First-principles data

| Formula | Space group | Functional | Result | experiment |
|---|---|---|---|---|
| Ba4Ga6O12Te | I-43m | DFT-HSE06 | calculated lowest direct bandgap 2.92 eV; calculated E_g^SOC 2.72 eV | - |
| P2S3 | P21/c | DFT-HSE06 | calculated lowest direct bandgap 2.87 eV | - |
| MgZr(BO3)2 | R-3 | DFT-HSE06 | calculated lowest direct bandgap 6.17 eV; calculated E_g^SOC 6.07 eV | - |
| Ca2(O2)F2 | P63/mmc | DFT-HSE06 | calculated lowest direct bandgap 5.93 eV | - |
| Cs3ZrTeBr5 | Cmmm | DFT-HSE06 | calculated lowest direct bandgap 1.75 eV; calculated E_g^SOC 1.66 eV | - |
| CaTa2O6 (calcium tantalum oxide) | P-31m | PBE0 | calculated lowest direct bandgap 6.70 eV; calculated E_g^SOC 6.67 eV; crystal density 6.86 g/cc; signed distance to the hull of all other phases (positive above) 31 meV per atom | CaTa2O6 (phase not stated): band gap 4.0 eV |
| Cs2Ag3GaTe4 (cesium silver gallium telluride) | Ibam | DFT-HSE06 | calculated lowest direct bandgap 2.03 eV | - |
| B22P3S4 | P-3m1 | DFT-HSE06 | calculated lowest direct bandgap 3.98 eV | - |
| Ni2Cr2Ge2O9 | P-3c1 | r2SCAN+U | calculated lowest direct bandgap 3.20 eV; calculated E_g^SOC 3.19 eV | - |
| B4O5N3H7 | P21 | HSE06+D3 | calculated lowest direct bandgap 6.51 eV; crystal density 1.75 g/cc; signed distance to the hull of all other phases (positive above) 76 meV per atom | - |
| BaCu2Se2 (barium copper selenide) | I4/mmm | DFT-r2SCAN | calculated lowest direct bandgap 0.69 eV | BaCu2Se2 (Pnma): band gap 1.63 eV (diffuse reflectance) |
| HgCd3In2As2S4 | Pmn21 | DFT-HSE06 | calculated lowest direct bandgap 0.55 eV; calculated E_g^SOC 0.52 eV; crystal density 5.45 g/cc; signed distance to the hull of all other phases (positive above) 16 meV per atom | - |
| Y3GaTe6 | Cmc21 | DFT-HSE06 | calculated lowest direct bandgap 1.54 eV | - |
| VS3 | P1 | DFT-HSE06 | calculated lowest direct bandgap 1.12 eV | - |
| RbLuZnF6 (rubidium lutetium zinc fluoride) | Pnma | PBE0 | calculated lowest direct bandgap 8.08 eV; crystal density 5.02 g/cc; signed distance to the hull of all other phases (positive above) 8 meV per atom | - |
| Cs3NaCuSiAs3 | P-6 | DFT-HSE06 | calculated lowest direct bandgap 1.24 eV; calculated E_g^SOC 1.11 eV | - |